Simulation summary

compound & space group & case & functional & remark & result & measured \\
\hline
intermetallic Mg4IrAuSn2 & P-6m2, no. 187 & - & optB88-vdW & doubtful: it includes the strain energy of another functional's geometry & formation enthalpy -0.2 eV per atom & - \\
BaVBiO6 (barium vanadium bismuth oxide) & P312, no. 149 & - & HSE06 & - & average volume per atom 16 Å^3/atom & - \\
C4BiSbO6 & Cm & - & MN12-SX & - & computed band gap 3.6 eV & - \\
ordered In0.25Al0.75P0.5Sb0.25As0.25 & Amm2, no. 38 & external pressure of 3 GPa & PBEsol & without LO-TO splitting & highest optical phonon frequency at Γ 415 1/cm & - \\
ordered In0.4Ga0.2Al0.4P & I-4m2, no. 119 & - & GFN1-xTB (tight binding) & - & Hill shear modulus 31.21 GPa; polycrystalline Young's modulus (Hill) 81.64 GPa; C11 120.5 GPa; C12 36.80 GPa; C13 57.01 GPa; C33 95.40 GPa & - \\
ordered Ba0.5Sr0.5LaI5 & C2, no. 5 & - & AM05 & - & formation enthalpy -1.8 eV per atom & - \\
ZnSiN2 & R3m & - & LMBJ & - & computed band gap 1.4 eV & - \\
D03-ordered triiron aluminide & - & +1% biaxial strain parallel to (001) & HSE06 & - & magnetization M 2.1 μB per atom & unstrained Fe3Al (Fm-3m): saturation moment per atom = 1.3 μB \\
Pb2Ge2STe3 & R3m & - & LC-ωPBE & - & computed direct gap E_g,dir 4.693 eV & - \\
Y2AlSi2 (yttrium aluminum silicide) & Immm, no. 71 & - & HSE06 & without LO-TO splitting & highest optical phonon frequency at Γ 386 1/cm & - \\
barium stannate & C2/m, no. 12 & - & HSE06 & - & computed band gap 3.8 eV & BaSnO3 (perovskite, Pm-3m): band gap = 3.1 eV \\
intermetallic CoPtAl2 & P2_1, no. 4 & - & PBEsol & - & N(E) within ~0.4 eV of E_F 0.634 states/eV per atom; spin polarization around the Fermi energy -24.06 %; Hill shear modulus 75.58 GPa; polycrystalline Young's modulus (Hill) 198.9 GPa; largest normal-mode wavenumber at the simulation cell's Brillouin-zone center 393.4 1/cm; largest local magnetic moment (spin contribution) 0.564 μB & - \\
cubic perovskite BaMoO3 & Pm-3m, no. 221 & -3% uniaxial strain parallel to [111] & HSE12s+SOC & - & frequency of the lowest Γ-point optical mode (negative values denote imaginary frequencies) 143.7 1/cm & - \\
ordered Sr0.75Ca0.25Se2 & P2, no. 3 & +2.4% strain along [001], no Poisson relaxation & r2SCAN & - & frequency of the lowest Γ-point optical mode (negative values denote imaginary frequencies) 51.70 1/cm & - \\
Be2Zn2SeTe3 & Cm & - & r2SCAN & - & hole effective mass (harmonic mean over directions) 0.293 m₀ & - \\
Sr3Ag2Mg2P4 (strontium silver magnesium phosphide) & P-3m1, no. 164 & -2% biaxial strain parallel to (10-10) & PET-OMAD-S (machine-learned potential) & - & frequency of the lowest Γ-point optical mode (negative values denote imaginary frequencies) 58.61 1/cm & - \\
ordered Hf0.5Ti2.5MoGa2 & C2/m, no. 12 & +2.4% (001) biaxial strain, out-of-plane dimension fixed & PET-OMAD-S (machine-learned potential) & - & frequency of the lowest Γ-point optical mode (negative values denote imaginary frequencies) 61.83 1/cm & - \\
intermetallic MgCeSn & I4/mmm, no. 139 & - & HSE06 & - & N(E) within ~0.2 eV of E_F 0.326 states/eV per atom; spin polarization around the Fermi energy 16.65 %; largest local magnetic moment (spin contribution) 1.052 μB & MgCeSn (Pnma): ordered moment = 1.45 μB (for Ce, 2 K, neutron powder diffraction) \\
ordered LiIn0.5Ga0.5O2 & I-4, no. 82 & external pressure of 12 GPa & HSE06 & - & computed direct gap E_g,dir 4.126 eV & - \\
MgAgSn2 & P4/mmm & - & PET-OMAD-S (machine-learned potential) & - & bulk modulus K 56 GPa & - \\
W2CrSi2C5 & P3m1, no. 156 & - & BLYP & - & magnetization M 0.1 μB per atom & - \\
intermetallic FeCo & Amm2, no. 38 & - & HSE06 & doubtful: it relaxed to a cell whose proportions differ from the given one's by over 8% & formation enthalpy -0.1 eV per atom & - \\
Cd2GeSiN4 & I-4 & on the lattice of Zn2GeSiN4 & PBEsol & without LO-TO splitting & highest optical phonon frequency at Γ 993 1/cm & - \\
ordered Ta0.5Nb1.5Se & P4mm, no. 99 & -1.5% biaxial strain parallel to (001) & LDA (VWN) & - & N(E) within ~0.2 eV of E_F 0.731 states/eV per atom & - \\